According to PBEsol, tetragonal Pt<sub>2</sub>CoNiAl<sub>4</sub> in P4/mmm, tetragonal has a ΔE<sub>f</sub> of -0.79 eV per atom.

According to PBE, tetragonal Nb<sub>5</sub>FeSn<sub>2</sub> in I4/mcm, tetragonal has a volume of 18.4 Å³/atom.

According to CHGNet 0.3.0 (machine-learned potential), delafossite CuGaO<sub>2</sub> has a volume of 11.4 Å³/atom. As measured, CuGaO2 (R-3m) has a volume of 11.32 Å³/atom (diffraction).

According to PET-OMAD-S (machine-learned potential), rhombohedral In<sub>4</sub>P<sub>3</sub>As in R3m, rhombohedral (+1% biaxial strain in the (0001) plane) has a volume of 26.4 Å³/atom.

According to r²SCAN, monoclinic MgSnGe<sub>2</sub>N<sub>4</sub> in Cm, monoclinic has a computed lowest direct band-gap energy E<sub>dir</sub> of 1.755 eV.

According to SevenNet-0 (machine-learned potential), orthorhombic LiBiTi<sub>2</sub>O<sub>6</sub> in Pmm2, orthorhombic (-1.2% uniaxial strain along [100]) has an E(ε) − E(0) of 0.551 meV atom⁻¹ and a uniaxial tensile stress (negative in compression) of -1.067 GPa.

At the PBE level, monoclinic CsRbCl<sub>8</sub> in Pc, monoclinic (remark: doubtful) shows a lattice constant c of 10.33 Å.

According to PET-OMAD-S (machine-learned potential), Be2Ta in Fd-3m (at 3 GPa) has a frequency of the lowest Γ-point optical mode (negative values denote imaginary frequencies) of 164.0 cm⁻¹.